{"formula": "CoS₂Zn (101) surface", "sg": "P-4m2", "xc": "PBEsol", "remark": "may be polar", "γ_surf [J/m2]": 0.84}
{"formula": "cubic magnesium phosphide", "xc": "r²SCAN", "electronic part of the relative permittivity at the r²SCAN level": 6.41}
{"formula": "BiCdI₃Te", "sg": "P3m1", "case": "temperature: 900, bands: hse06, carriers: electrons, doping: 19", "xc": "AMSET without the carriers' screening of phonons (r2SCAN's bands fitted to HSE06's, with spin-orbit coupling)", "relative contribution of polar optical phonons to electron scattering in the pure crystal at 900 K [%]": 89, "electron POP scattering rate at 900 K (undoped crystal) [per ps]": 373.7, "AMSET-predicted Seebeck coefficient α at 900 K for 10¹⁹ cm⁻³ electron doping [μV/K]": -326}
{"formula": "TiNbB4", "sg": "Immm", "xc": "r²SCAN", "minimum over directions of the r2SCAN phonon-limited resistivity ρ at room temperature [μΩ cm]": 5.62}
{"formula": "SbTe₄Y₂", "sg": "Cmcm", "xc": "optB86b-vdW", "mean atomic volume [Å3/atom]": 28.9}
{"formula": "copper chromium disulfide", "sg": "P6₃mc", "xc": "r2SCAN+rVV10", "calculated bandgap energy [eV]": 0.70, "experimental value": "CuCrS2 (R3m): band gap 0.83 eV (nanostructure, UV-vis-NIR absorption)"}
{"formula": "B₄N₄Zn", "sg": "P-3m1", "xc": "r2SCAN+rVV10", "bulk modulus K [GPa]": 124}
{"formula": "AlLiS₄Si", "sg": "I-4", "xc": "LDA", "reflectivity at 58.4 nm (TDDFT) [%]": 8.5, "reflectivity at 30.4 nm (TDDFT) [%]": 0.20, "TDDFT absorption depth at 58.4 nm [nm]": 22.6, "TDDFT absorption depth at 30.4 nm [nm]": 380.7}
{"formula": "YCoC", "sg": "Pmmm", "xc": "r²SCAN", "total magnetic moment per atom [μB/atom]": 0.00}
{"formula": "Na2ScInS4", "sg": "R-3m", "xc": "r²SCAN", "theoretical density [g cm⁻³]": 3.38, "formation energy ΔEcp relative to the most competing phases [meV/atom]": 1, "cohesive energy per atom [eV/atom]": 4.11}
{"formula": "AuAlSnTe4", "sg": "I-4", "case": "temperature: 600, bands: hse06, carriers: holes, doping: 19", "xc": "AMSET without the carriers' screening of phonons (r2SCAN's bands fitted to HSE06's, with spin-orbit coupling)", "1/τ_POP (holes, pure crystal, 600 K) [per ps]": 45.5, "Seebeck coefficient calculated with AMSET at 600 K and a hole concentration of 10¹⁹ cm⁻³ [μV/K]": 363}
{"formula": "Mg₃Zr₂", "sg": "I4/mmm", "xc": "r²SCAN", "mean atomic volume [Å3/atom]": 22.8}
{"formula": "full-Heusler AsCo₂Mn (111) surface", "xc": "r²SCAN", "WF [eV]": 4.64}
{"formula": "LiN₄Zr₃", "sg": "I4/mmm", "xc": "r²SCAN", "r2SCAN resistivity of a square wire of width 8 nm at room temperature [μΩ cm]": 34.5}
{"formula": "Ca6BiS2ClF10", "sg": "I4mm", "case": "(107) surface", "xc": "r2SCAN+rVV10", "γ_surf [J/m2]": 0.67}
{"formula": "Mg₂O₃Ti", "sg": "R-3m", "xc": "r²SCAN", "maximum directional lattice thermal conductivity at room temperature from the Boltzmann transport equation with r2SCAN [W m⁻¹ K⁻¹]": 42.61, "increase in κL from natural abundance to isotopically pure at room temperature in r2SCAN [%]": 16.4}
{"formula": "GaLuO₃", "sg": "P6₃/mmc", "xc": "r²SCAN", "modulus of rigidity [GPa]": 84, "Young's modulus E [GPa]": 220}
{"formula": "ordered Hg₀.₂₅Zn₀.₇₅Te (010) surface", "sg": "Pmn2₁", "xc": "r2SCAN+rVV10", "γ_surf [J/m2]": 0.33}
{"formula": "Al₂S₄Te", "sg": "I4/m", "xc": "r²SCAN", "modulus of rigidity [GPa]": 23, "Young's modulus E [GPa]": 52}
{"formula": "GaOs₂Ta", "sg": "Fm-3m", "xc": "r2SCAN+rVV10", "total magnetic moment per atom [μB/atom]": 0.00}
{"formula": "Cu₃GeIn₆Te₁₃Tl", "sg": "R3", "case": "temperature: 300", "xc": "r2SCAN+rVV10", "c-axis κ_lat at room temperature from first-principles Boltzmann transport (r²SCAN) [W m⁻¹ K⁻¹]": 0.26}
{"formula": "CaSnTe₂ (114) surface", "sg": "P4/mmm", "xc": "r2SCAN+rVV10", "γ_surf [J/m2]": 0.49}
{"formula": "Cu₃KSe₂", "sg": "P-3m1", "xc": "r2SCAN+rVV10", "theoretical density [g cm⁻³]": 4.39, "formation energy ΔEcp relative to the most competing phases [meV/atom]": 75, "cohesive energy per atom [eV/atom]": 3.58}
{"formula": "CuBe2BS4", "sg": "Pmn21", "xc": "r²SCAN", "mean atomic volume [Å3/atom]": 14.3}